DFT results

Task: estimate the DFT (r2SCAN) result for Pt substituting for Al (Pt_Al) in Heusler NbRu₂Al (1 in every 8 substituted).
Answer: a-axis lattice constant 6.161 Å, ⟨d⟩ from the doped site to its 8 NNs 2.737 Å and volumetric strain based on volume per atom 0.345 %

As measured, Pd2Ge (Fe2P type, P-62m) has a density of 10.69 g/cm³ (X-ray density).
Q: What does DFT (r2SCAN) give for Pd2Ge [I4/mmm]?
A: The a-axis lattice constant is 4.000 Å, the unit-cell edge length c is 6.163 Å, the crystal density is 9.615 g/cm3, the mean nearest-neighbour (NN) spacing is 2.525 Å and the shortest interatomic distance is 2.525 Å.

Task: estimate the rVV10 result for Pb4SnS5 [C2/m].
Answer: a-axis lattice constant 7.350 Å, length of lattice vector b 4.244 Å and unit-cell edge length c 17.51 Å

Q: What does hybrid DFT (HSE06) give for ScAsO₃ [R3m, No. 160]?
A: The a-axis lattice constant is 5.744 Å, the unit-cell edge length c is 7.676 Å, the crystal density is 3.813 g/cm3, the mean nearest-neighbour (NN) spacing is 1.849 Å and the mean interatomic distance between arsenic and its 3 nearest neighbouring atoms is 1.803 Å.

Task: estimate the DFT (r2SCAN) result for Ti substituting for Fe (Ti_Fe) in Fr₂NaFeCl₆ [Fm-3m, No. 225] (1 in every 4 substituted).
Answer: a-axis lattice constant 10.46 Å, ⟨d⟩ from the doped site to its 6 NNs 2.370 Å and volumetric strain based on volume per atom 0.399 %

Q: What does r²SCAN+D3(BJ) give for As substituting for Se (As_Se) (site 3 of 4) in W₃MoS₂Se₄Te₂ [P3m1, No. 156] (1 in every 12 substituted)?
A: The a-axis lattice constant is 3.323 Å, the unit-cell edge length c is 26.12 Å, the ⟨d⟩ from the doped site to its 3 NNs is 2.524 Å and the volumetric strain based on volume per atom is -0.546 %.

Task: estimate the DFT (r2SCAN) result for Ga substituting for Sn (Ga_Sn) (site 2 of 2) in SnSi₃ [P-4m2, No. 115] (1 in every 6 substituted).
Answer: a-axis lattice constant 3.992 Å, unit-cell edge length c 17.31 Å, ⟨d⟩ from the doped site to its 4 NNs 2.425 Å and volumetric strain based on volume per atom -1.963 %

Q: What does DFT (r2SCAN) give for Pt substituting for Fe (Pt_Fe) in Fe₂Al₃Si [Fd-3m, No. 227] (1 in every 8 substituted) (remark: doubtful: the cells may be in different spin or electronic states, so their differences needn't come from the stated change)?
A: The a-axis lattice constant is 10.78 Å, the ⟨d⟩ from the doped site to its 12 NNs is 2.644 Å and the volumetric strain based on volume per atom is 3.209 %.

Q: What does DFT (r2SCAN) give for Ag substituting for Au (Ag_Au) in HfAuN [R-3m, No. 166] (1 in every 8 substituted)?
A: The a-axis lattice constant is 3.539 Å, the unit-cell edge length c is 27.14 Å, the ⟨d⟩ from the doped site to its 15 NNs is 3.298 Å and the volumetric strain based on volume per atom is 0.191 %.

Q: What does DFT (r2SCAN) give for Au₂ZnGa₂ [P-3m1, No. 164]?
A: The a-axis lattice constant is 4.407 Å, the unit-cell edge length c is 5.317 Å, the crystal density is 11.12 g/cm3, the mean nearest-neighbour (NN) spacing is 2.588 Å and the shortest interatomic distance is 2.554 Å.

Q: What does DFT (r2SCAN) give for Ga2Al5P5As2 [Cm]?
A: The a-axis lattice constant is 17.03 Å, the length of lattice vector b is 3.913 Å, the unit-cell edge length c is 9.574 Å and the interaxial angle β in the conventional cell is 111.9 °.

In the lab, PdGa (P213) shows a = 4.897 Å (295 K, Guinier powder X-ray diffraction).
Task: estimate the DFT (r2SCAN) result for B20 PdGa.
Answer: a-axis lattice constant 4.904 Å, crystal density 9.923 g/cm3, mean nearest-neighbour (NN) spacing 2.542 Å and shortest interatomic distance 2.542 Å